Experiment gives ZrO2 (Pca21) a = 5.26, b = 5.068, c = 5.077 Å (diffraction, on the paper's own axes). Experiment gives unstrained ZrO2 (phase not stated) a density of 5.89 g/cm³. At the HSE06 level, ZrO<sub>2</sub> (zirconium oxide) (Pca2<sub>1</sub>) (-3% biaxial strain in the (010) plane) shows a cell length a of 5.111 Å, a cell parameter along the b axis of 5.167 Å, a c-axis lattice parameter of 4.934 Å, a calculated density of 6.282 g/cm³, an average nearest-neighbor distance ⟨d<sub>NN</sub>⟩ of 2.066 Å and a d<sub>min</sub>(O–first shell) of 2.043 Å. At the r2SCAN level, CoNi2Cu3Al6 (Pm) shows a cell length a of 6.492 Å, a cell parameter along the b axis of 2.901 Å, a c-axis lattice parameter of 8.198 Å, a calculated density of 5.986 g/cm³, an average nearest-neighbor distance ⟨d<sub>NN</sub>⟩ of 2.484 Å and a cell angle beta (conventional cell) of 108.2 deg. Measurements on GeOSr3 (Pnma) find a = 7.133, b = 10.097, c = 7.145 Å (diffraction, on the paper's own axes). At the r2SCAN level, antiperovskite GeOSr<sub>3</sub> (Pnma) (at 2 GPa) shows a cell length a of 7.064 Å, a cell parameter along the b axis of 10.00 Å, a c-axis lattice parameter of 7.064 Å, a calculated density of 4.678 g/cm³, an average nearest-neighbor distance ⟨d<sub>NN</sub>⟩ of 2.656 Å and a d<sub>min</sub>(Ge–first shell) of 3.153 Å. At the r2SCAN level, Ba<sub>2</sub>CaRuSe<sub>6</sub> (I4/m) (+1.2% biaxial strain in the (001) plane) shows a cell length a of 6.849 Å, a c-axis lattice parameter of 12.01 Å, a calculated density of 5.245 g/cm³, an average nearest-neighbor distance ⟨d<sub>NN</sub>⟩ of 2.750 Å, a d<sub>min</sub>(Ca–first shell) of 2.861 Å and a longest Ca bond length in the first coordination shell of 2.861 Å. According to PBEsol, Ba<sub>2</sub>CoO<sub>6</sub>P (Fm-3m) (spins ferromagnetic) has a cell length a of 7.715 Å, a calculated density of 6.662 g/cm³ and an average nearest-neighbor distance ⟨d<sub>NN</sub>⟩ of 1.985 Å. Measurements on SrTiO3 (perovskite, Pm-3m) find a density of 5.12 g/cm³ (from unit-cell volume). At the PBEsol level, SrTiO<sub>3</sub> (strontium titanium oxide) (R3c) shows a cell length a of 5.513 Å, a c-axis lattice parameter of 13.48 Å, a calculated density of 5.154 g/cm³ and an average nearest-neighbor distance ⟨d<sub>NN</sub>⟩ of 2.056 Å. According to PBEsol, AuPt<sub>2</sub>Sr<sub>6</sub> (P-31m) has a cell length a of 7.430 Å, a c-axis lattice parameter of 7.044 Å, a calculated density of 5.486 g/cm³ and an average nearest-neighbor distance ⟨d<sub>NN</sub>⟩ of 2.988 Å. In the lab, YVO4 (I41/a) shows a = 5.032, c = 11.233 Å (powder, synchrotron X-ray diffraction). In the lab, YVO4 (I41/amd) shows a density of 4.22 g/cm³ (298 K). According to HSE06, scheelite-type yttrium vanadate (I4<sub>1</sub>/a) has a cell length a of 5.018 Å, a c-axis lattice parameter of 11.20 Å, a calculated density of 4.799 g/cm³ and an average nearest-neighbor distance ⟨d<sub>NN</sub>⟩ of 1.819 Å.